[MACE-MPA-0 (machine-learned potential)] barium hafnium lead oxide (Ba₂HfPbO₆) in P4/mmm (remark: without LO-TO splitting): top zone-centre optical mode = 645 cm-1
[DFT-PBEsol] CsNaTe in P4/nmm (remark: without LO-TO splitting): top zone-centre optical mode = 171 cm-1
[DFT-PBEsol] GeSi3 in P-4m2, +2% biaxial strain in the (100) plane (remark: without LO-TO splitting): top zone-centre optical mode = 476 cm-1; vs experimental value: Si0.75Ge0.25 (diamond-type random alloy, Fd-3m): highest zone-centre phonon 502 cm⁻¹ (film, 300 K, Raman scattering)
[r²SCAN+D3(BJ)] anatase TiO2 in I41/amd (remark: without LO-TO splitting): top zone-centre optical mode = 637 cm-1; vs experimental value: highest zone-centre phonon 639 cm⁻¹ (anatase, powder, Raman)
[PET-OMAD-S (machine-learned potential)] Ga3AlN3P in P3m1 (remark: without LO-TO splitting): top zone-centre optical mode = 649 cm-1
[PET-OMat-S (machine-learned potential)] zinc lanthanum tantalum nitride (Zn₂LaTaN₄) in I4̄m2 (remark: without LO-TO splitting): top zone-centre optical mode = 623 cm-1
[SevenNet-0 (machine-learned potential)] hcp Ag in P6₃/mmc (remark: without LO-TO splitting): top zone-centre optical mode = 155 cm-1
[DFT-PBEsol] MgZn3S4 in P3m1 (remark: without LO-TO splitting): top zone-centre optical mode = 389 cm-1